ordered Ga₀.₅Al₀.₅As (#8), V_As⁰ (site 1 of 8), 32-atom cell, from the pure elements by DFT (PBEsol) -> formation energy 3.14 eV
Ga₃P₂Sb (#119), Sb_P⁰, 30-atom cell, from the pure elements by DFT (PBEsol) -> formation energy 0.62 eV
PtCoOSe(112̄0) surface (#160), 4.6 Å film by PET-MAD-S 1.6 (machine-learned potential) -> surface energy 0.94 J/m2
AgGaTe2 (I-42d), (110) surface, 6.7 Å film by DFT (PBEsol) -> electron affinity 4.48 eV
NaLiTiCoO₄ (#8) by DFT (PBEsol) (remark: doubtful: it includes the strain energy of another functional's geometry) -> formation energy -2.22 eV/atom
AlB₃P₂Sb₂ (#35) by DFT (r2SCAN) -> lattice constant a 7.164 Å, lattice constant b 7.325 Å, lattice constant c 5.198 Å
CsAgCl₂(001) surface (#63), 11.6 Å film by RPBE+D3(BJ) -> calculated band gap 2.84 eV [experiment: CsAgCl2 (Cmcm): optical gap = 4.38 eV (powder, indirect, microcrystals grown with NaCl additive (Na/Ag = 0.5), Tauc plot)]
ordered Cs₀.₅K₁.₅S₃ (#8) by PET-OMAD-S+D3(BJ) (machine-learned potential) -> volume 25.6 Å³/atom
fcc Co(111) surface, 15.9 Å film by RPBE (remark: doubtful) -> work function 5.05 eV [experiment: Co (fcc, Fm-3m): work function = 5 eV]
rock-salt TiC, Ta_Ti, 1 in 16 by DFT (r2SCAN) -> substitution energy 0.06 eV
rock-salt CdS (#225), Sb_S, 1 in 16 by DFT (PBE) (remark: doubtful: the moment doesn't fit the electron count, so bands are partly filled on this k-mesh) -> net spin moment of the cell 0.756 μB, largest spin moment on one atom 0.104 μB
IrPt₃Ag₄ (#187) by PET-OMat-S (machine-learned potential) -> volume 16.3 Å³/atom
bcc Fe (#229) by AM05 -> magnetic moment 2.18 μB/atom [experiment: saturation moment per atom = 2.221 μB (0 K)]
K₂PdCl₄ (#123) by DFT (PBEsol) -> density 2.714 g/cm³, mean distance to the nearest neighbour 2.555 Å, lattice constant a 6.985 Å, lattice constant c 4.093 Å, mean distance from Cl to its nearest neighbour 2.292 Å [experiment: density = 2.7 g/cm³, a = 7.04, c = 4.1 Å (tetragonal)]
MnCo₂(0001) surface (#164), 17.8 Å film by PET-OMat-S (machine-learned potential) -> surface energy 2.16 J/m2
Al₅Cu₄Ni (#12) by SevenNet-0 (machine-learned potential) -> shear modulus (Hill average) 29.98 GPa, Young's modulus (Hill average) 82.42 GPa, highest zone-centre vibration of the computed cell 347.3 cm⁻¹, energy of mixing from AlCu and AlNi in the C2/m structure -13.45 meV/atom, Poisson's ratio (Hill average) 0.374, longitudinal speed of sound in a polycrystal 5.252 km/s
Ge4Si3 (R3m), neutral Ge vacancy (site 1 of 8), 42-atom cell, Ge-rich by DFT (PBEsol) (remark: doubtful) -> formation energy 2.56 eV
WMoN(100) surface (#119), 4.2 Å film by DFT (r2SCAN) -> mean distance to the nearest neighbour 2.096 Å, distance between the film's outermost nuclei 2.493 Å, shortest distance between two atoms 2.042 Å
Ga₄PN₂As (#25) by DFT (PBE) -> density 5.191 g/cm³, mean distance to the nearest neighbour 2.144 Å, lattice constant a 3.594 Å, lattice constant b 7.218 Å, lattice constant c 5.090 Å, mean distance from P to its 4 nearest neighbours 2.313 Å
Y₂AlSnGe₂(100) surface (#12), 15.6 Å film by AM05 -> work function 2.50 eV
vacancy-ordered double perovskite Rb₂PtI₆(111) surface, 19.3 Å film by HSE06@PBE -> calculated smallest direct gap 1.313 eV [experiment: bulk Rb2PtI6 (Fm-3m): band gap = 1.33 eV (powder)]
Zr2Ti2S5Se3, sheet by DFT (PBE) (remark: doubtful: it includes the strain energy of another functional's geometry) -> formation energy -1.34 eV/atom
w-BN(101̄0) surface, 6.6 Å film by hybrid DFT (HSE06) -> ionization potential 6.48 eV
ordered Zn₀.₇₅Cd₀.₂₅O (#215) by revPBE -> formation energy -1.18 eV/atom